Computed values

We ran r2SCAN on the zirconium tantalum germanide ZrTaGe₂ [P4/mmm] and found that its ρ(300 K) is 50.3 micro-ohm cm.
We ran PBEsol on intermetallic Li₃Ga₂ [R3̄m] (+5.4% shear strain between [0001] and [11-20]) and found that its ρ(300 K) is 11.9 micro-ohm cm.
We ran r2SCAN on NaCl-type ScS (+1.6% uniaxial strain along [001]) and found that its ρ(300 K) is 40.6 micro-ohm cm. When unstrained ScS (Fm-3m) is measured, the resistivity is 20 μΩ cm (300 K).
When B2 MgAg [Pm-3m] (+3% biaxial strain in the (001) plane) is calculated with r2SCAN (remark: doubtful: the k-mesh, or the interpolation on it, may be too coarse), the ρ(300 K) is 4.2 micro-ohm cm. Experiment gives unstrained MgAg (Pm-3m) a resistivity of 4.873 μΩ cm.
When B2 YZn [Pm-3m] is calculated with r2SCAN, the ρ(300 K) is 40.1 micro-ohm cm. Measurements on it find a resistivity of 30 μΩ cm (β' (ordered beta-brass type), single crystal, 298 K, approximate value).
When intermetallic ZrW₂ [Fd3̄m] (-1% biaxial strain in the (110) plane) is calculated with PBEsol, the ρ(300 K) is 11.1 micro-ohm cm.
We ran r2SCAN on LuIn3 [Pm-3m] and found that its ρ(300 K) is 12.3 micro-ohm cm. When it is measured, the resistivity is 13.6 μΩ cm (AuCu3 type, single crystal, 300 K, four-probe dc).
When cubic TiC (+1.2% biaxial strain in the (001) plane) is calculated with r2SCAN, the ρ(300 K) is 12.9 micro-ohm cm. In experiments on unstrained TiC (cubic, Fm-3m), the resistivity is 52.5 μΩ cm.
We ran PBEsol on the yttrium silicide YSi₂ [R3̄m] (on the lattice of CaSi2) and found that its ρ(300 K) is 17.3 micro-ohm cm. Measurements on unstrained YSi2 (phase not stated) find a resistivity of 69 μΩ cm (298 K).
We ran PBEsol on rock-salt ZrC [Fm-3m] and found that its ρ(300 K) is 16.1 micro-ohm cm. As measured, ZrC (Fm-3m) has a resistivity of 42 μΩ cm (cubic (A1)).
We ran PBEsol on the hafnium niobium silicide HfNbSi [P3m1] and found that its ρ(300 K) is 28.7 micro-ohm cm.
We ran PBEsol on Hf₂NbC₂N [P3m1] and found that its ρ(300 K) is 40.8 micro-ohm cm.
When intermetallic RuMo [R3̄m] is calculated with PBEsol, the ρ(300 K) is 15.1 micro-ohm cm.
We ran PBEsol on Lu [P6₃/mmc] (+2% biaxial strain in the (0001) plane) and found that its ρ(300 K) is 36.6 micro-ohm cm. In experiments on unstrained Lu (hexagonal, P63/mmc), the resistivity is 58.2 μΩ cm (290 to 300 K).
When LaSi2Ge2 [P-3m1] is calculated with PBEsol, the ρ(300 K) is 32.4 micro-ohm cm.
We ran r2SCAN on intermetallic ZrAl₃ [Pm3̄m] (on the lattice of ZrIr3) and found that its ρ(300 K) is 6.9 micro-ohm cm. When unstrained ZrAl3 (I4/mmm) is measured, the resistivity is 17 μΩ cm (293 K).
When the tungsten molybdenum carbide WMoC [R3m] is calculated with r2SCAN, the ρ(300 K) is 13.4 micro-ohm cm.
We ran PBEsol on fluorite-type AuIn₂ and found that its ρ(300 K) is 7.7 micro-ohm cm. Experimentally, it has a resistivity of 6.3 μΩ cm (273 K).
We ran PBEsol on W [Im3̄m] (+2% biaxial strain in the (111) plane) and found that its ρ(300 K) is 5.8 micro-ohm cm. Measurements on unstrained W (Im-3m) find a resistivity of 5.65 μΩ cm (bulk).
We ran r2SCAN on ordered W₀.₈₇₅Mo₀.₁₂₅ [Pm3̄] and found that its ρ(300 K) is 13.3 micro-ohm cm.
When intermetallic Ru₃Rh [P6̄m2] is calculated with PBEsol, the ρ(300 K) is 8.4 micro-ohm cm.
When TaVN [P3m1] is calculated with r2SCAN, the ρ(300 K) is 18.2 micro-ohm cm.
When Ti [P6/mmm] (-0.5% biaxial strain in the (0001) plane) is calculated with r2SCAN, the ρ(300 K) is 54.2 micro-ohm cm. Measurements on unstrained Ti (P63/mmc) find a resistivity of 41.7 μΩ cm (298 K, conductivity).
When intermetallic InAuPdSn [P3m1] is calculated with r2SCAN, the ρ(300 K) is 14.4 micro-ohm cm.